First-principles data

## Ba<sub>2</sub>BiVO<sub>6</sub> in I4/m
DFT-PBEsol results
lattice constant a: 5.896 angstrom
unit-cell edge length c: 8.410 angstrom
density: 7.163 g cm⁻³
avg. NN distance r<sub>NN</sub>: 2.114 angstrom

## Ga<sub>5</sub>P<sub>2</sub>As<sub>3</sub> in Imm2
DFT-r2SCAN results
lattice constant a: 3.946 angstrom
cell parameter along the b axis: 19.72 angstrom
unit-cell edge length c: 5.576 angstrom
density: 4.864 g cm⁻³
avg. NN distance r<sub>NN</sub>: 2.391 angstrom

## Si4Ge3Sn in Pmm2
DFT (LDA) results
lattice constant a: 3.968 angstrom
cell parameter along the b axis: 3.969 angstrom
unit-cell edge length c: 11.25 angstrom
density: 4.207 g cm⁻³
avg. NN distance r<sub>NN</sub>: 2.410 angstrom

## double perovskite Cs<sub>2</sub>AgInBr<sub>6</sub>
DFT-PBEsol results
lattice constant a: 10.91 angstrom
density: 4.944 g cm⁻³
avg. NN distance r<sub>NN</sub>: 2.935 angstrom
smallest first-neighbour distance of cesium: 3.859 angstrom
longest Cs bond length in the first coordination shell: 3.859 angstrom
experiment: a = 11 Å (cubic double perovskite, powder, XRD)

## Ni<sub>4</sub>AuCuSn<sub>2</sub> in Amm2, +0.5% uniaxial strain along [100]
DFT-PBEsol results
lattice constant a: 4.327 angstrom
cell parameter along the b axis: 5.599 angstrom
unit-cell edge length c: 8.996 angstrom
density: 11.16 g cm⁻³
avg. NN distance r<sub>NN</sub>: 2.565 angstrom
smallest first-neighbour distance of copper: 2.549 angstrom

## Zr<sub>3</sub>Mn<sub>8</sub>Al in Cm
DFT-PBE results
lattice constant a: 8.389 angstrom
cell parameter along the b axis: 4.894 angstrom
unit-cell edge length c: 8.121 angstrom
conventional unit cell angle β: 90.10 °

## Gd<sub>3</sub>Ir<sub>7</sub>Au<sub>2</sub> in R-3m
PBE+U results
lattice constant a: 5.390 angstrom
unit-cell edge length c: 26.56 angstrom

## PbVO<sub>2</sub>S in P4/mmm, at 9 GPa
DFT-PBE results
lattice constant a: 3.847 angstrom
unit-cell edge length c: 4.732 angstrom
density: 7.641 g cm⁻³
avg. NN distance r<sub>NN</sub>: 2.171 angstrom
smallest first-neighbour distance of lead: 2.720 angstrom
longest Pb bond length in the first coordination shell: 2.720 angstrom